r²SCAN+D3(BJ) gives Zr3S2Se2Te2 (space group P3m1) (remark: doubtful) a unit-cell parameter c of 20.25 Å.
r²SCAN gives scheelite-type LuVO4 (space group I41/a) (+2% axial strain in the [110] direction) a unit-cell parameter c of 10.95 Å, a calculated density of 7.006 g/cm^3, a mean NN distance of 1.826 Å, a shortest center-to-vertex distance in the Lu coordination polyhedron of 2.305 Å, a maximum distance from Lu to its first-shell neighbors of 2.346 Å and an average strain perpendicular to the loading direction of -0.694 %. Experiment gives LuVO4 (zircon-type, I41/amd) a density of 6.266 g/cm³ (single crystal, 296 K, X-ray density, single-crystal X-ray diffraction).
PBEsol predicts that CuNi2IO6 (space group R3) (remark: doubtful: the cells may be in different spin or electronic states, so their differences needn't come from the stated change) has a unit-cell parameter c of 13.28 Å.
r²SCAN predicts that NbS (space group P-6m2) (biaxial ε∥ = +2%, (10-10) plane) has a unit-cell parameter c of 3.379 Å, a calculated density of 6.477 g/cm^3, a mean NN distance of 2.539 Å, a shortest center-to-vertex distance in the Nb coordination polyhedron of 2.539 Å, a maximum distance from Nb to its first-shell neighbors of 2.557 Å and an out-of-plane strain normal to (10-10) of -1.481 %. When unstrained NbS (WC type, P-6m2) is measured, a = 3.32, c = 3.23 Å (S-poor, in equilibrium with Nb, X-ray powder diffraction).
r²SCAN predicts that Pd5Cu4 (space group I4/mmm) (biaxial ε∥ = +1%, (100) plane) has a unit-cell parameter c of 3.737 Å, a calculated density of 10.63 g/cm^3, a mean NN distance of 2.640 Å, a shortest center-to-vertex distance in the Pd coordination polyhedron of 2.633 Å, a maximum distance from Pd to its first-shell neighbors of 2.837 Å and an out-of-plane strain normal to (100) of -0.975 %.
HSE06+D3 gives N (space group P63/mmc) (+1% biaxial strain in the (0001) plane) (remark: doubtful: two programs disagree under rev-vdW-DF2) a unit-cell parameter c of 7.385 Å. In the lab, unstrained N2 (P63/mmc) shows a = 4.05, c = 6.604 Å (45 K).
HSE06+D3 predicts that As2SSe2 (space group R-3m) (+2.4% uniaxial strain along [11-20]) has a unit-cell parameter c of 27.61 Å, a calculated density of 5.106 g/cm^3, a mean NN distance of 2.598 Å, a shortest center-to-vertex distance in the Se coordination polyhedron of 2.576 Å, a maximum distance from Se to its first-shell neighbors of 2.600 Å and an average strain perpendicular to the loading direction of -0.668 %.
r²SCAN predicts that LiNbIrAl (space group P-42m) (biaxial ε∥ = -0.8%, (100) plane) has a unit-cell parameter c of 6.024 Å, a calculated density of 9.043 g/cm^3, a mean NN distance of 2.611 Å, a shortest center-to-vertex distance in the Al coordination polyhedron of 2.595 Å, a maximum distance from Al to its first-shell neighbors of 3.144 Å and an out-of-plane strain normal to (100) of 0.837 %.
r²SCAN gives Ba2IrPdIn4 (space group Amm2) (remark: doubtful) a unit-cell parameter c of 11.70 Å.
PBEsol predicts that Mn4GaGe3 (space group R3) (biaxial ε∥ = +3.6%, (10-10) plane) has a unit-cell parameter c of 8.512 Å, a calculated density of 7.883 g/cm^3, a mean NN distance of 2.408 Å, a shortest center-to-vertex distance in the Ge coordination polyhedron of 2.357 Å, a maximum distance from Ge to its first-shell neighbors of 3.042 Å and an out-of-plane strain normal to (10-10) of -2.607 %.
r²SCAN gives La4ZnCdAs8 (space group I-42m) (+1% axial strain in the [100] direction) a unit-cell parameter c of 21.35 Å, a calculated density of 6.373 g/cm^3, a mean NN distance of 2.778 Å, a shortest center-to-vertex distance in the La coordination polyhedron of 3.028 Å, a maximum distance from La to its first-shell neighbors of 3.467 Å and an average strain perpendicular to the loading direction of -0.259 %.
PBEsol gives tetragonal BaTiO3 (space group P4mm) (-2.4% uniaxial strain along [110]) (remark: doubtful) a unit-cell parameter c of 4.097 Å and a maximum distance from Ti to its first-shell neighbors of 2.258 Å. When unstrained BaTiO3 (tetragonal, P4mm) is measured, a = 3.994, c = 4.038 Å (phase stable 263-397 K).